Calculated properties

| compound | symmetry | system | lab value | theory | remark | volume [Å³ per atom] |
|---|---|---|---|---|---|---|
| triclinic C2H8ClNOSi | P-1, triclinic | - | - | r2SCAN+D3(BJ) | doubtful | 11 |
| orthorhombic Al2NbW5 | Cmmm, orthorhombic | - | - | r²SCAN | - | 16 |
| rhombohedral Al6C3N2 | R-3m, rhombohedral | pressure: 12 GPa | Al6C3N2 (R-3m) at ambient pressure: volume = 11.08 Å³/atom (diffraction) | MACE-MPA-0 (machine-learned potential) | - | 11 |
| TiAu4 | I4/m | - | - | r²SCAN | - | 17 |
| C15 HfNi2 | - | - | volume = 13.72 Å³/atom (diffraction) | LDA | - | 13 |
| tetragonal MgSc2Fe | P4/mmm, tetragonal | biaxially strained by -2% in the (001) plane | - | revTPSS | - | 19 |
| rhombohedral Ge3Si4C3 | R3m, rhombohedral | pressure: 6 GPa | - | PBEsol | - | 14 |
| cubic Zr5SnN8 | F-43m, cubic | - | - | rev-vdW-DF2 | - | 14 |